Al5GaN6 (space group P31m) by PET-MAD-S 1.6 (machine-learned potential) (remark: without LO-TO splitting) → highest-frequency Γ mode without LO–TO splitting 725 cm^-1
HfSeTe, sheet by DFT-PBEsol → workfunction 4.9 eV
WZrS3Se (space group P3m1) by GFN1-xTB (tight binding) (remark: doubtful: it relaxed to a cell whose proportions differ from the given one's by over 8%) → volume 19 Å³ per atom
ordered MoS0.75Se1.25 (space group Pm) by GFN1-xTB (tight binding) (remark: doubtful: it relaxed to a cell whose proportions differ from the given one's by over 8%) → effective mass of electrons 0.89 mₑ
ordered Ge0.8Si0.2 (space group I-4m2) by GFN1-xTB (tight binding) (remark: without LO-TO splitting) → highest-frequency Γ mode without LO–TO splitting 320 cm^-1
Sb2SeTe2, 2D form, +1% uniaxial strain along a shortest lattice vector by DFT (LDA) (remark: without LO-TO splitting) → highest-frequency Γ mode without LO–TO splitting 187 cm^-1
iron gallium nitride (Fe3GaN) (space group Pm-3m) by PET-OMat-S (machine-learned potential) → volume 10 Å³ per atom
lanthanum aluminum lutetium oxide (La2AlLuO6) (space group Pm), +1.6% biaxial strain in the (001) plane by DFT-PBE → d_max from La to its first coordination shell 2.561 Å, lattice strain perpendicular to the (001) planes -4.215 %
GaIn3Se3S (space group P3m1), -2.4% biaxial strain in the (0001) plane by PBE+D3(BJ) → a-axis length 3.825 Å, cell parameter along the c axis 16.63 Å, mass density 5.385 g/cm^3, nearest-neighbor distance averaged over all atoms 2.561 Å, distance from indium to the closest atom in its first coordination shell 2.523 Å, d_max from In to its first coordination shell 2.783 Å
cesium sodium yttrium fluoride (Cs2NaYF6) (space group Fm-3m), on the lattice of Cs2NaBiF6 by DFT-PBE → nearest-neighbor distance averaged over all atoms 2.449 Å, ⟨d_NN⟩ (Y site, 6-fold coordination) 2.202 Å
NiPS3, 2D form, +3% biaxial strain in its plane by DFT (LDA) (remark: doubtful; without LO-TO splitting) → highest-frequency Γ mode without LO–TO splitting 499 cm^-1
calcium fluoride (CaF2) (space group P4_2/mnm) by DFT-PBE (remark: doubtful: it includes the strain energy of another functional's geometry) → E − E_fluorite 38.38 meV atom⁻¹
willemite-II Si3N4, +1.2% uniaxial strain along [111] by MACE-MPA-0 (machine-learned potential) → volume 10 Å³ per atom [expt.: unstrained Si3N4 (P63/m): volume 10.40 Å³/atom (295 K, diffraction)]
manganese tin chloride (MnSnCl6) (space group R3), +3% biaxial strain in the (0001) plane, other dimensions held by DFT (LDA) → largest single-site spin moment (m_max) 4.726 μB
AlGaZnO4 (space group Imma) by DFT-PBEsol → formation energy from the elements -2.3 eV per atom
lanthanum gallium indium oxide (La2GaInO6) (space group R-3) by DFT-PBE → formation energy from the elements -2.5 eV per atom